Mn6Ni16As7 (Fm-3m): theory against experiment

Volume: calculated: PBE 12.52 Å³/atom; r²SCAN 12.32 Å³/atom | measured: 12.77 Å³/atom (diffraction)
Lattice constant a: calculated: PBE 11.32 Å | measured: 11.4 Å (diffraction)